{"formula": "YAlO2S", "sg": "P4mm", "xc": "SevenNet-l3i5+D3(BJ) (machine-learned potential)", "remark": "without LO-TO splitting", "maximum zone-center phonon frequency (no LO-TO splitting) [cm-1]": 639}
{"formula": "Mn2CoIn", "sg": "F-43m", "case": "-1.5% biaxial strain in the (111) plane", "xc": "CHGNet 0.3.0 (machine-learned potential)", "remark": "not the ground state; without LO-TO splitting", "maximum zone-center phonon frequency (no LO-TO splitting) [cm-1]": 207}
{"formula": "Ca3IrC4", "sg": "C2/m", "xc": "DFT (PBEsol)", "remark": "without LO-TO splitting", "maximum zone-center phonon frequency (no LO-TO splitting) [cm-1]": 1669}
{"formula": "CuPdAg₄", "sg": "Pmmm", "xc": "EAM (force field)", "remark": "without LO-TO splitting", "maximum zone-center phonon frequency (no LO-TO splitting) [cm-1]": 191}
{"formula": "Sr₂RuGa", "sg": "R3m", "xc": "r2SCAN meta-GGA", "remark": "without LO-TO splitting", "maximum zone-center phonon frequency (no LO-TO splitting) [cm-1]": 246}
{"formula": "CoNiAg₄", "sg": "P4/mmm", "case": "fixed CoNiCu₄ cell", "xc": "MACE-MPA-0 (machine-learned potential)", "remark": "without LO-TO splitting", "maximum zone-center phonon frequency (no LO-TO splitting) [cm-1]": 373}
{"formula": "HfScAu₈Zn₂", "sg": "P1̄", "xc": "r2SCAN meta-GGA", "remark": "without LO-TO splitting", "maximum zone-center phonon frequency (no LO-TO splitting) [cm-1]": 230}
{"formula": "LaCo₂B₂", "sg": "I4/mmm", "case": "(001)-plane biaxial strain: -3%", "xc": "r2SCAN meta-GGA", "remark": "without LO-TO splitting", "maximum zone-center phonon frequency (no LO-TO splitting) [cm-1]": 636}
{"formula": "BaIn₂P₂", "sg": "R3̄m", "xc": "r2SCAN meta-GGA", "remark": "without LO-TO splitting", "maximum zone-center phonon frequency (no LO-TO splitting) [cm-1]": 268}
{"formula": "W₃Ti", "sg": "P4/mmm", "xc": "r2SCAN meta-GGA", "remark": "without LO-TO splitting", "maximum zone-center phonon frequency (no LO-TO splitting) [cm-1]": 305}
{"formula": "HfPt2Ga", "sg": "P63/mmc", "case": "+1.5% biaxial strain in the (11-20) plane", "xc": "HSE06 hybrid DFT", "remark": "without LO-TO splitting", "maximum zone-center phonon frequency (no LO-TO splitting) [cm-1]": 228}
{"formula": "PbGe₇", "sg": "P3m1", "xc": "r2SCAN meta-GGA", "remark": "without LO-TO splitting", "maximum zone-center phonon frequency (no LO-TO splitting) [cm-1]": 275}
{"formula": "Ti₃Co₂Ir₃", "sg": "P6̄2m", "xc": "CHGNet 0.3.0 (machine-learned potential)", "remark": "without LO-TO splitting", "maximum zone-center phonon frequency (no LO-TO splitting) [cm-1]": 235}
{"formula": "La₂CoRh₂Ni", "sg": "C2/m", "case": "under uniaxial strain of +0.8% in the [010] direction", "xc": "r2SCAN meta-GGA", "remark": "without LO-TO splitting", "maximum zone-center phonon frequency (no LO-TO splitting) [cm-1]": 233}
{"formula": "TiVMo₂O₆", "sg": "R3", "case": "(0001) in-plane biaxial strain of +3.6%, no out-of-plane cell relaxation", "xc": "r2SCAN meta-GGA", "remark": "doubtful: the cells may be in different spin or electronic states, so their differences needn't come from the stated change; without LO-TO splitting", "maximum zone-center phonon frequency (no LO-TO splitting) [cm-1]": 513}
{"formula": "MgZn2O3", "sg": "I4/mmm", "case": "+1.6% biaxial strain in the (001) plane", "xc": "DFT (PBEsol)", "remark": "without LO-TO splitting", "maximum zone-center phonon frequency (no LO-TO splitting) [cm-1]": 525}
{"formula": "TaVC2", "sg": "Pmmn", "xc": "DFT (PBEsol)", "remark": "without LO-TO splitting", "maximum zone-center phonon frequency (no LO-TO splitting) [cm-1]": 690}
{"formula": "Ag₂PS₃", "sg": "Imm2", "xc": "HSE06 hybrid DFT", "remark": "without LO-TO splitting", "maximum zone-center phonon frequency (no LO-TO splitting) [cm-1]": 518}
{"formula": "MgGa₂GeN₄", "sg": "I4̄2m", "xc": "DFT (PBEsol)", "remark": "without LO-TO splitting", "maximum zone-center phonon frequency (no LO-TO splitting) [cm-1]": 708}
{"formula": "Cl₃F", "sg": "Cmc2₁", "case": "under 8 GPa", "xc": "rVV10", "remark": "without LO-TO splitting", "maximum zone-center phonon frequency (no LO-TO splitting) [cm-1]": 425}
{"formula": "Ba₂Sn₃O₈", "sg": "C2/m", "xc": "HSE06 hybrid DFT", "remark": "without LO-TO splitting", "maximum zone-center phonon frequency (no LO-TO splitting) [cm-1]": 629}
{"formula": "MgAgTe2", "sg": "Amm2", "xc": "PET-MAD-S 1.6 (machine-learned potential)", "remark": "without LO-TO splitting", "maximum zone-center phonon frequency (no LO-TO splitting) [cm-1]": 217}
{"formula": "BaCu₂SiSe₂Te₂", "sg": "C2", "xc": "r2SCAN meta-GGA", "remark": "without LO-TO splitting", "maximum zone-center phonon frequency (no LO-TO splitting) [cm-1]": 399}
{"formula": "BaMgPH", "sg": "P6₃mc", "xc": "r2SCAN meta-GGA", "remark": "without LO-TO splitting", "maximum zone-center phonon frequency (no LO-TO splitting) [cm-1]": 1187}
{"formula": "orthorhombic LaGaO₃", "sg": "Pnma", "case": "[001]–[010] shear strain: +3%", "xc": "r2SCAN meta-GGA", "remark": "without LO-TO splitting", "maximum zone-center phonon frequency (no LO-TO splitting) [cm-1]": 708}
{"formula": "ordered MoS₀.₅Te₁.₅", "sg": "P3̄m1", "case": "(0001)-plane biaxial strain: -1%", "xc": "r²SCAN+rVV10", "remark": "without LO-TO splitting", "maximum zone-center phonon frequency (no LO-TO splitting) [cm-1]": 404}
{"formula": "MgHg₃ZnTe₅", "sg": "R3m", "case": "under 1.5 GPa", "xc": "DFT (PBEsol)", "remark": "without LO-TO splitting", "maximum zone-center phonon frequency (no LO-TO splitting) [cm-1]": 276}
{"formula": "BaPtGa₃", "sg": "I4mm", "xc": "PET-OMAD-S (machine-learned potential)", "remark": "without LO-TO splitting", "maximum zone-center phonon frequency (no LO-TO splitting) [cm-1]": 186}
{"formula": "Sn3Ge8Si", "sg": "P3m1", "xc": "DFT (PBEsol)", "remark": "without LO-TO splitting", "maximum zone-center phonon frequency (no LO-TO splitting) [cm-1]": 363}
{"formula": "NiS", "sg": "R-3m", "xc": "DFT-LDA", "remark": "without LO-TO splitting", "maximum zone-center phonon frequency (no LO-TO splitting) [cm-1]": 365, "measured": "NiS (R3m): highest zone-centre phonon 370 cm⁻¹ (Raman)"}
{"formula": "orthorhombic LaTaO₄", "xc": "r2SCAN meta-GGA", "remark": "without LO-TO splitting", "maximum zone-center phonon frequency (no LO-TO splitting) [cm-1]": 828, "measured": "LaTaO4 (P21/c): highest zone-centre phonon 832 cm⁻¹ (polycrystal, 97.5% dense, infrared reflectivity fit)"}
{"formula": "MnV3P2", "sg": "I4mm", "xc": "PET-OMat-S (machine-learned potential)", "remark": "without LO-TO splitting", "maximum zone-center phonon frequency (no LO-TO splitting) [cm-1]": 420}